Computed values

Formula  Space group  Case  Functional  Cell volume per atom [Å³/atom]  measured
trigonal Mo2NbSe2Te4  P3m1, trigonal  -1.5% biaxial strain in the (0001) plane  r2SCAN+rVV10  25  -
orthorhombic In2O3  Pbcn, orthorhombic  +1.5% biaxial strain in the (001) plane  DFT (PBEsol)  13  unstrained In2O3 (R-3c): volume 12.61 Å³/atom (diffraction)
tetragonal CdSeSnTe  P4mm, tetragonal  -  optB88-vdW  30  -
TaWCu2  Pm  -  PET-OMat-S (machine-learned potential)  15  -
orthorhombic As2Ga4PSb  Pmm2, orthorhombic  -  DFT-LDA  23  -
tetragonal MnSi2  P4/mmm, tetragonal  -  OFR2  13  -
trigonal Al3IrNiRu  P3m1, trigonal  -  optPBE-vdW  13  -
HgTe  F-43m  +1% uniaxial strain along [111]  r2SCAN+rVV10  35  unstrained HgTe (F-43m): volume 33.50 Å³/atom (diffraction)
tetragonal CrNi3Zn2  P4/mmm, tetragonal  -  HSE06 hybrid DFT  11  -
cubic AlAuMg  F-43m, cubic  -  HSE06 hybrid DFT  20  -
GaAl3N2As2  Cm  -  HSE06 hybrid DFT  16  -
trigonal Al2As3B  P3m1, trigonal  -0.5% uniaxial strain along [0001]  r2SCAN meta-GGA  20  -